Calculated properties

| formula | symmetry | experiment | theory | volume [Å³ per atom] |
|---|---|---|---|---|
| YBiV2O8 | I-4m2 | - | DFT-HSE06 | 14 |
| Mg₅Au₄Ge | P4/mmm | - | DFT-PBEsol | 18 |
| ZrS | I4₁md | ZrS (P4/nmm): volume 19.88 Å³/atom (diffraction) | DFT-PBEsol | 17 |
| Bi2OSF2 | Pmc21 | - | DFT-PBEsol | 17 |
| PbGe₅Se₆ | P-62m | - | DFT-HSE06 | 24 |
| SnAg₂InBi | P3m1 | - | PET-MAD-S 1.6 (machine-learned potential) | 25 |
| EuPd₃ | Pm-3m | - | DFT-PBEsol | 17 |
| CrRh₈ | I4/mmm | - | DFT-PBEsol | 13 |